Computed values

* In2AsSb [P-4m2]: DFT (PBEsol) E_form -0.1 eV atom⁻¹
* fcc Pd: DFT (PBE) elastic stiffness c44 73.05 GPa, Poisson's ratio νH in the Hill approximation 0.368, polycrystalline P-wave velocity 4.544 km s⁻¹, transverse sound velocity vt of the polycrystalline aggregate 2.079 km s⁻¹, Debye characteristic temperature from elastic data 279.9 K [experiment: C44 72 GPa (cubic, single crystal, 298 K, adiabatic), Poisson's ratio 0.393 (polycrystal, 291 K, pure, cast), longitudinal speed of sound 4.68 km/s, transverse speed of sound 1900 m/s (fcc), Debye temperature 283 K (calorimetric, low-temperature specific heat)]
* Mn2SeTe [P-6m2]: MACE-MPA-0 (machine-learned potential) lowest q = 0 optical phonon frequency ν_opt (minus sign if imaginary) 100.9 cm-1
* BaSrZr2O6 [Amm2]: SevenNet-l3i5 (machine-learned potential) mean atomic volume 15 Å³ per atom
* HfTa2C3 [P-3m1], ε_[1-100] = -1.5%, uniaxial: DFT (PBE) mean atomic volume 11 Å³ per atom
* CoAgCu4 [R-3m]: DFT (PBEsol) E_form 0.6 eV atom⁻¹
* BaSrTi2O6 [Pm]: PBEsol+U calculated direct band gap 2.725 eV [experiment: BaSrTi2O6 (alloy, Pm-3m): smallest direct gap 3.96 eV (film, optical transmittance)]
* spinel Mg2VO4, shear strain of +3.6% between the [001] and [110] directions: MACE-MPA-0 (machine-learned potential) energy relative to the unstrained structure 3.836 meV per atom, tangential stress 3.145 GPa
* In2Al2N3P [Pmm2], in the unit cell of Ga2Al2N3P: MS2 D(E) averaged from about 0.2 eV below to about 0.2 eV above EF 0.052 states/eV per atom
* HfTaC2 [R-3m]: DFT (PBE) mean atomic volume 12 Å³ per atom
* MgCdSe2 [P3m1]: optB88-vdW calculated E_gap 1.4 eV
* Ta2MoVC4 [C2/m], +2% biaxial strain parallel to (001): MACE-MPA-0 (machine-learned potential) energy relative to the unstrained structure 16.66 meV per atom, average in-plane stress (σxx + σyy)/2 (tensile > 0) 12.28 GPa